DFT results

formula & symmetry & case & functional & remark & result & experiment \\
\hline
cubic KB$_6$ (potassium hexaboride) & Pm$\bar{3}$m & - & LAK & - & heat of formation -0.10 eV per atom & - \\
wolframite-type MgWO4 & P2/c & on the r2SCAN structure & r2SCAN with independent particles and HSE06's gap & - & clamped-ion dielectric permittivity ε(∞) 4.40 & - \\
Nb2CAs MAX phase & P63/mmc & - & revTPSS & - & heat of formation -0.77 eV per atom & - \\
monoclinic potassium copper gallium selenide (K$_2$CuGa$_3$Se$_6$) & C2/c & - & r2SCAN+D3 & - & calculated energy gap 1.69 eV & - \\
dimorphite (tetraarsenic trisulfide) & - & - & PBE0 & it relaxed far from the starting structure & mean atomic volume 33.7 Å3/atom & volume 26.28 Å³/atom (diffraction) \\
tetragonal U$_3$Si (triuranium silicide) & I4/mcm & - & r2SCAN meta-GGA & - & μ$_{spin}$(U) 0.60 μ_B & - \\
calcite-type manganese(II) carbonate & - & - & SCAN & - & C$_{33}$ 131 GPa; C$_{44}$ 43.5 GPa; C$_{66}$ 65.5 GPa & C33 133 GPa (Brillouin scattering), C44 44.5 GPa (Brillouin scattering), C66 66 GPa (Brillouin scattering) \\
hexagonal Nb-Co compound NbCo$_3$ & P6$_3$mc & - & r2SCAN+D4 & - & mean atomic volume 12.4 Å3/atom & - \\
orthorhombic B3 Ba5 F1 O9 & Pnma & - & DFT-LDA & - & calculated energy gap 4.15 eV & optical gap 5.42 eV (orthorhombic, Sr5(BO3)3F type, single crystal, 80 K, optical absorption) \\
cubic ZrB$_{12}$ (zirconium dodecaboride) & Fm$\bar{3}$m & - & r2SCAN+D4 & - & bulk modulus 243 GPa & bulk modulus 234 GPa (from elastic constants measured at low temperature) \\
Ba2CoWO6 & Fm-3m & - & r2SCAN0 & - & μ$_{spin}$(Co) 2.69 μ_B & ordered moment 2 μB (for Co, at 2 K, by neutron diffraction, on a powder) \\
cubic HgIn$_2$S$_4$ (mercury thioindate) & Fd$\bar{3}$m & - & DFT-LDA & - & lattice parameter a 10.771 Å & a = 10.812 Å (spinel) \\
α-BeH2 & Ibam & - & revTPSS & - & heat of formation -0.12 eV per atom & BeH2 (amorphous): formation enthalpy -0.0656 eV/atom \\
1T-TiTe2 & P-3m1 & - & HSE06 hybrid DFT & - & mean atomic volume 29.2 Å3/atom & volume 26.76 Å³/atom (diffraction) \\
CsCl-type thallous bromide & - & - & r2SCAN0 & - & highest zone-center phonon frequency with LO-TO splitting 111 cm⁻¹; zone-centre longitudinal optic mode frequency 111 cm⁻¹ & zone-centre LO phonon 101 cm⁻¹ (infrared reflectivity oscillator fit) \\
cubic SrTiO3 & Pm-3m & - & r2SCANh & - & clamped-ion dielectric permittivity ε(∞) 5.23 & electronic permittivity 5.2 (perovskite) \\